How well do first-principles methods describe Y4Si2O7S3 (I41/amd)?

Band gap: experiment: 3.6 eV (approximate) | calculated: r²SCAN 2.97 eV; HSE 3.53 eV
Volume: experiment: 14.46 Å³/atom (100 K, diffraction) | calculated: r²SCAN 14.52 Å³/atom